| compound | symmetry | functional | remark | result | observed |
|---|---|---|---|---|---|
| NaAsS2 | P21/c | LAK | - | calculated band gap 1.58 eV | band gap 2.23 eV |
| K2CrO4 | Pnma | r²SCAN | the highest polar mode's | TO phonon frequency at Γ 976 cm^-1 | - |
| AgI | F-43m | B3LYP | of the electrons alone, at long wavelengths | refractive index 2.04; optical birefringence 0.000 | refractive index 2.22 (sphalerite, at 589 nm); AgI (iodyrite, P63mc): size of the birefringence 0.01 (single crystal, at 589 nm) |
| 1T-TiSe2 | - | rev-vdW-DF2 | - | volume 21.4 Å3/atom | volume 21.80 Å³/atom (diffraction) |
| CuHg(SeO3)2 | P21/c | r2SCAN+D3 | - | a-axis lattice constant 7.547 angstrom; cell parameter along the b axis 10.326 angstrom; unit cell dimension c 7.432 angstrom; angle β between lattice vectors a and c 94.46 degrees | - |
| BaSnS2 | P21/c | PBE0 | - | formation enthalpy -1.44 eV/atom | - |
| Bi3FeMo2O12 | C2/c | B3LYP | - | formation enthalpy -1.76 eV/atom | - |
| tetragonal BaTiO3 | P4mm | r2SCAN0 | - | calculated band gap 4.43 eV | band gap 3.3 eV (tetragonal) |
| CdCl2-type NiI2 | R-3m | optB86b-vdW | - | formation enthalpy -0.12 eV/atom | formation enthalpy -96.65 kJ/mol (298 K) |
| smithsonite (ZnCO3) | R-3c | GGA-PBEsol | - | polycrystalline shear modulus G 54.7 GPa; polycrystalline Young's modulus E 144 GPa; ν_iso 0.317; elastic modulus C11 257 GPa; elastic modulus C12 117 GPa; elastic modulus C13 81.6 GPa | - |
| RbSb | P212121 | r²SCAN | - | a-axis lattice constant 7.272 angstrom; cell parameter along the b axis 7.431 angstrom; unit cell dimension c 12.951 angstrom | a = 7.315, b = 7.197, c = 12.815 Å (on the paper's own axes) |
| NaYTe4O10 | P42/nbc | vdW-DF2 | - | volume 18.3 Å3/atom | volume 16.82 Å³/atom (298 K, diffraction) |